DFT results

Sr8Bi4OF2 (space group I4/mmm, no. 139) was studied in r²SCAN+rVV10, where its volume equals 29.6 A^3/atom. Ba3Sc4O9 (space group R-3, no. 148) was studied in r2SCAN, where its volume equals 14.4 A^3/atom. Within HSEsol, half-Heusler FeZrTe is found to have a volume of 17.6 A^3/atom. CaGeSeO6 (space group P-6c2) was studied in r2SCAN, where its volume equals 11.7 A^3/atom. CdInTeI (space group R3m, no. 160) was studied in r²SCAN+rVV10, where its volume equals 37.4 A^3/atom. Within r²SCANh, CdSc2O4 (space group Fd-3m) is found to have a volume of 12.9 A^3/atom. Within r2SCAN, V3AlB8 (space group P-6m2, no. 187) is found to have a volume of 8.4 A^3/atom. SbTe (space group P-3m1, no. 164) was studied in r²SCAN+rVV10, where its volume equals 32.4 A^3/atom. Within r²SCAN+rVV10, BaSn7S8 (space group Cm) is found to have a volume of 25.8 A^3/atom. Cd4InO5 (space group I4/m) was studied in PBEsol, where its volume equals 13.2 A^3/atom. SrGe2O5 (space group P-1, no. 2) was studied in PBE0, where its volume equals 12.0 A^3/atom. Within r2SCAN, GaF3 (space group R-3c, no. 167) (nonmagnetic calculation) is found to have a volume of 11.6 A^3/atom. Measurements on GaF3 (R-3c) find a volume of 11.77 Å³/atom (293 K, diffraction). Within r2SCAN, K2Se3 (space group Cmce) is found to have a volume of 28.2 A^3/atom. As measured, K2Se3 (Cmc21) has a volume of 30.89 Å³/atom (diffraction). La3IrBe3B2 (space group P-62m) was studied in r2SCAN, where its volume equals 17.5 A^3/atom. Within r²SCAN+rVV10, MoN2H2 (space group P63/mmc) is found to have a volume of 8.0 A^3/atom. Sn2OF5 (space group C2) was studied in r2SCAN, where its volume equals 16.0 A^3/atom. In experiments on Sn2OF5 (C2/m), the volume is 14.19 Å³/atom (293 K, diffraction). C40 TaSi2 (space group P6222) was studied in r2SCAN, where its volume equals 14.4 A^3/atom. As measured, TaSi2 (P6222) has a volume of 14.47 Å³/atom (diffraction). ordered K0.125Na0.375Li0.5O (space group P-3m1, no. 164) was studied in r2SCAN, where its volume equals 10.7 A^3/atom. YCuPt2O6 (space group Cmmm, no. 65) was studied in r²SCAN+U, where its volume equals 11.9 A^3/atom. CuBe2Al4 (space group Cmcm, no. 63) was studied in r2SCAN, where its volume equals 13.1 A^3/atom. Within r2SCAN, Ca8Mg2NiPt (space group P422, no. 89) is found to have a volume of 30.8 A^3/atom. Within r2SCAN, CoNiCu2 (space group P-6m2, no. 187) is found to have a volume of 11.1 A^3/atom. Within r²SCAN+U, LiNiO2 (space group C2/m, no. 12) is found to have a volume of 8.4 A^3/atom. Ba3(AsO4)2 (space group R-3m, no. 166) was studied in r2SCAN, where its volume equals 15.8 A^3/atom. In experiments on it, the volume is 15.63 Å³/atom (diffraction).